Simulation summary

With HSE06@PBE, we obtain for a 2D sheet of alpha-molybdenum(IV) telluride (number of layers: 3) a calculated smallest direct gap of 1.548 eV. When bulk MoTe2 (P63/mmc) is measured, the smallest direct gap is 1.06 eV (spectroscopic ellipsometry).